DFT results

PBEsol gives Fe5Pt4Ni (Pmmm) (+2.4% biaxial strain in the (001) plane) a V/N of 13.4 Å³ per atom.
r2SCAN+D3(BJ) gives Sc$_{2}$GeAt$_{2}$ (R$\bar{3}$m) (-3% biaxial strain in the (0001) plane) a V/N of 28.4 Å³ per atom.
SevenNet-l3i5 (machine-learned potential) gives Fe$_{4}$Ni$_{2}$InGa (P$\bar{4}$m2) (remark: doubtful: it relaxed to a cell whose proportions differ from the given one's by over 8%) a V/N of 12.7 Å³ per atom.
rev-vdW-DF2 predicts that Ge$_{2}$S$_{3}$H$_{2}$ (R$\bar{3}$) (at 4.5 GPa) has a V/N of 17.1 Å³ per atom.
HSE06 predicts that Li$_{3}$SeH (Pm$\bar{3}$m) (+0.5% biaxial strain in the (111) plane) has a V/N of 12.1 Å³ per atom.
Measurements on unstrained ZrO2 (Pca21) find a volume of 11.28 Å³/atom (diffraction). PBEsol predicts that polar orthorhombic zirconia (+3% biaxial strain in the (010) plane) has a V/N of 11.7 Å³ per atom.
SevenNet-l3i5 (machine-learned potential) gives Mo3PbO8 (Immm) a V/N of 13.1 Å³ per atom.
PET-OMAD-S (machine-learned potential) predicts that PdPtBi$_{2}$O$_{8}$ (P2/m) (+1% biaxial strain in the (100) plane) has a V/N of 12.9 Å³ per atom.
SCAN+rVV10 gives ZrTaSn$_{2}$S$_{8}$ (P2/m) a V/N of 22.6 Å³ per atom.
r2SCAN predicts that TaW$_{4}$MoN$_{6}$ (P$\bar{6}$m2) (+1.5% biaxial strain in the (11-20) plane) has a V/N of 10.5 Å³ per atom.
PBEsol gives Nb$_{3}$MoAs$_{6}$ (Cm) a V/N of 18.0 Å³ per atom.
PBEsol gives AgCu$_{3}$In (P$\bar{1}$) a V/N of 14.5 Å³ per atom.